Computed values

When LaCdAsO (space group #129) is calculated with DFT-LDA, the mean electron effective mass is 0.16 electron masses.
When Nb2GaC MAX phase (space group P63/mmc) (+2.4% biaxial strain in the (11-20) plane, other dimensions held) is calculated with r2SCAN meta-GGA (remark: without LO-TO splitting), the highest zone-center phonon frequency is 617 cm⁻¹.
We ran DFT (PBEsol) on HgScOSe (space group C2/m) and found that its mean distance from the Sc site to its 4 nearest neighbours is 2.079 Å.
We ran DFT (PBEsol) on ZrAgAl (space group #187) and found that its elastic Debye temperature is 375.7 K.
We ran DFT (PBEsol) on TaNiGe (space group #186) and found that its resistivity at 300 K is 43.8 μΩ cm.
We ran WC on ordered Mg0.25Cd0.25Zn0.5S (space group #121) and found that its mean electron effective mass is 0.18 electron masses.
When Hg4S3Te (space group P-4m2) is calculated with PBEsol+D3, the formation energy is -0.26 eV per atom.
We ran r2SCAN meta-GGA on Heusler Co2MnGa (space group Fm-3m) (remark: without LO-TO splitting) and found that its highest zone-center phonon frequency is 277 cm⁻¹. Measurements on Co2MnGa (Fm-3m) find a highest zone-centre phonon of 260 cm⁻¹ (film, room-temperature infrared reflectance and transmittance).
We ran r2SCAN meta-GGA on NbSi (space group #62) and found that its density is 6.538 g/cm³, its mean distance to the nearest neighbour is 2.509 Å, its lattice constant a is 6.511 Å, its lattice constant b is 3.759 Å, its lattice constant c is 5.022 Å and its mean distance from the Nb site to its 7 nearest neighbours is 2.651 Å.
We ran PET-OMAD-S (machine-learned potential) on Sr2CaSbBrCl2 (space group #123) and found that its formation energy is -1.89 eV per atom.
When NaO3 (space group #4) is calculated with r2SCAN meta-GGA, the calculated band gap is 0.00 eV.
When ordered KBr0.2I0.8 (space group #139) is calculated with r2SCAN meta-GGA (remark: without LO-TO splitting), the highest zone-center phonon frequency is 140 cm⁻¹.
When HfZrPtS6 (space group #156) is calculated with r2SCAN+rVV10, the lowest optical phonon at the zone centre (negative if imaginary) is 22.84 cm⁻¹.
When TiTe2 (space group #227) is calculated with BLYP (remark: without LO-TO splitting), the highest zone-center phonon frequency is 214 cm⁻¹.
When Sr4Ir4CdInSi2 (space group #107) is calculated with AM05, the density of states within about 0.4 eV of the Fermi level is 0.412 states/eV per atom.
We ran DFT (PBEsol) on VCr3Ru4 (space group #229) (remark: doubtful: the cell and its end members may not have kept one structure) and found that its energy of mixing from VRu and CrRu in the Pm-3m structure is -14.82 meV/atom.